ScGaO3 (space group P63cm) was studied in DD-RSH-CAM with spin-orbit coupling, where its calculated VBM–CBM gap equals 6.18 eV.
VO2F (space group P21/c) was studied in r²SCAN+rVV10, where its ΔE_f equals -2.65 eV/atom.
Within r²SCAN+rVV10, La3CSb (space group Pm-3m) is found to have a net spin moment of 0.00 μ_B/atom.
Within DFT (r2SCAN), the neutral N vacancy in Li2MgHf2N4 (space group R-3m) is found to have a vacancy-induced change in total magnetic moment of 0.00 μB.
ZnGe2P2 (space group I41/amd) was studied in hybrid DFT (HSE06), where its calculated VBM–CBM gap equals 0.17 eV.
Na6BiTaO8 (space group P2) was studied in hybrid DFT (HSE06), where its ΔE_f equals -1.84 eV/atom.
BaCrO4 (space group I41/a) was studied in DFT (r2SCAN), where its bulk modulus B equals 67 GPa. Experiment gives BaCrO4 (Pnma) a bulk modulus of 53 GPa.
Within a Pourbaix diagram (r²SCAN, with tabulated energies of ions and oxides), TlCa3InTe4 (space group P-3m1) (pH: 7) is found to have a thermodynamic driving force for aqueous decomposition at pH 7 and a potential of 1.23 V of 3.56 eV/atom, a fraction of non-O, non-H atoms dissolved or released as gas at pH 7 and 1.23 V of 70 % and a Pilling–Bedworth ratio for the O-containing solids formed at pH 7 and 1.23 V of 0.3.
Within r²SCAN+rVV10, NaSnP (space group P63mc) is found to have a bulk modulus B of 36 GPa.
Within r²SCANh, w-BAs is found to have a calculated smallest direct band-gap energy E_g,dir of 2.99 eV, a calculated E_g (with SOC) of 1.73 eV, a density ρ of 5.24 g/cm3 and a signed distance to the hull of all other phases (positive above) of 19 meV per atom. Experiment gives BAs (F-43m) a density of 5.22 g/cm³. Experiment gives BAs (zinc blende, F-43m) a smallest direct gap of 4.12 eV (300 K, spectroscopic ellipsometry). Experiment gives BAs (zincblende, F-43m) a band gap of 1.82 eV.
Si2O3S (space group C2/m) was studied in r²SCAN+rVV10, where its ΔE_f equals -2.40 eV/atom.
Ba4TcO6 (space group I4/mmm) was studied in DFT (r2SCAN), where its ΔE_f equals -2.64 eV/atom.
Within r²SCAN+rVV10, CsLi2BaPt2 (space group P4/nmm) is found to have a net spin moment of 0.00 μ_B/atom.
alpha-BaZn2As2 (space group Pnma) was studied in r²SCAN+rVV10, where its density ρ equals 6.09 g/cm3, its signed distance to the hull of all other phases (positive above) equals -121 meV per atom and its cohesive energy (E_coh) equals 3.19 eV/atom.
Within DFT (r2SCAN), PtGaGe (space group F-43m) is found to have a calculated VBM–CBM gap of 0.00 eV.
Ti3Sn2C2 (space group R-3m) was studied in DFT (r2SCAN), where its average volume per atom equals 14.8 Å³ per atom.
beta-Ba2TiO4 was studied in r²SCAN+U, where its calculated smallest direct band-gap energy E_g,dir equals 4.90 eV and its calculated E_g (with SOC) equals 4.79 eV.
A (001)-oriented surface of KRh3O6 (space group Cmcm) (slab: large) was studied in RPBE (remark: relaxed again to a volume 8% larger than its try's), where its O adsorption energy (RPBE) equals 3.26 eV, its E_ads of OOH (RPBE) equals 3.88 eV and its E_ads(O) − E_ads(OOH) (RPBE) equals -0.62 eV.
Interstitial H in CdBe4Te5 (space group I-4) was studied in the study of a defect (r²SCAN, against HSE06's band edges), where its defect formation energy E_f (E_F at midgap, most favorable chemical potentials) equals 1.64 eV.
Within r²SCAN+rVV10, a (101)-oriented surface of Ag2ZnSiS4 (space group I-4) is found to have a specific surface energy of 0.58 J/m2.
Within G0W0@r²SCAN (with r²SCAN's spin-orbit coupling added), ScGaTe3 (space group Pnma) is found to have a minimum vertical band gap from one-shot GW with spin-orbit coupling of 1.48 eV and a calculated difference between the direct and fundamental band gaps (G0W0+SOC) of 0.00 eV.
KCuSc2S4 (space group R3m) was studied in r²SCAN+rVV10, where its net spin moment equals 0.00 μ_B/atom.
Pd2GaAlOs4As4Te6 (space group P-1) was studied in hybrid DFT (HSE06), where its calculated smallest direct band-gap energy E_g,dir equals 0.97 eV.
Within DFT (r2SCAN), a (131)-oriented surface of Na2SnSe2S (space group C2/m) is found to have an E_vac − E_VBM of 5.53 eV.